S₃SeTeZn₅ in R3m, +1.5% (101̄0) biaxial strain by LDA => volume 21.3 Å³ per atom
KN3 in R-3m by PET-OMAD-S (machine-learned potential) => volume 20.3 Å³ per atom; vs measured: KN3 (I4/mcm): volume = 16.62 Å³/atom (diffraction)
Ba₂BrSb in R3̄m by PBEsol => volume 40.5 Å³ per atom
lithium hydrogen sulfide in Ama2 by r²SCAN => volume 15.7 Å³ per atom; vs measured: volume = 15.90 Å³/atom (diffraction)
Ba₃O₇Ti₂ in I4/mmm by MACE-MPA-0 (machine-learned potential) => volume 14.7 Å³ per atom
BaGa₃Mg in I4̄m2 by r2SCAN+rVV10 => volume 23.3 Å³ per atom
LaPb₃ in R3̄m by HISS => volume 30.0 Å³ per atom; vs measured: LaPb3 (Pm-3m): volume = 30.16 Å³/atom (diffraction)
Br₃ClCs₂Hg in Cm by r2SCAN+SOC => volume 38.9 Å³ per atom
GaIn₂NSb₂ in P3m1, +1.5% (112̄0) biaxial strain by r2SCAN+SOC => volume 26.4 Å³ per atom
AlB₂N₃ in Imm2, uniaxial strain ε = -1.5% along [010] by LAK => volume 7.3 Å³ per atom
solid hydrogen peroxide (HO), 8 GPa by LDA => volume 5.7 Å³ per atom; vs measured: HO (P41212) at ambient pressure: volume = 8.24 Å³/atom (diffraction)
In₂Sr in Imma by r2SCAN+D3(BJ) => volume 29.3 Å³ per atom
Sr2BiSbO6 in R-3 by PBEsol => volume 14.8 Å³ per atom
Au₄CuIn₇ in P4̄3m by MS-PBEl => volume 22.5 Å³ per atom
HfN₂Sc in P4/mmm by PBEsol => volume 11.2 Å³ per atom
RuTiV₂ in F4̄3m by HSE06 => volume 13.6 Å³ per atom
HfPt₂S₅Se in P3m1 by HSE06+D3(BJ) => volume 18.8 Å³ per atom
In₂Pd₂Sc in P3̄m1 by PBEsol => volume 19.5 Å³ per atom
CuHg2AlSe4 in I-42m by LDA => volume 24.1 Å³ per atom
AlInP₂ in I4̄2d, +3% (001) biaxial strain by HSE06 => volume 23.5 Å³ per atom
AlBNP in P3m1, uniaxial strain ε = -2% along [11̄00] by PET-MAD-S 1.6 (machine-learned potential) => volume 11.3 Å³ per atom
Au₅Pb in R32 by OFR2 => volume 18.7 Å³ per atom
InSTi₂ in R3m by SevenNet-l3i5 (machine-learned potential) => volume 17.7 Å³ per atom
CuPdSc₂ in P4/mmm by PBEsol => volume 17.0 Å³ per atom
Ag₄GeO₆Si in Cm by PBEsol => volume 13.5 Å³ per atom
AuTbY₂Zn₂ in P3̄m1 by PBEsol => volume 22.1 Å³ per atom
Mg₅S₄Se in I4/mmm by PBEsol => volume 18.0 Å³ per atom
AsCa₂Rh₃ in R3̄m by mBEEF => volume 17.5 Å³ per atom
CdTe₃Zn₂ in Cc, -0.75% (001) biaxial strain by r²SCAN => volume 30.3 Å³ per atom
InPd₃Sr₂ in R3̄m by MS-B86bl => volume 22.1 Å³ per atom
AuGeAs2 in C2/m, +0.75% biaxial strain in the (010) plane by PBEsol => volume 19.7 Å³ per atom
AuCuPd₂ in P4/mmm by EAM (force field) => volume 14.7 Å³ per atom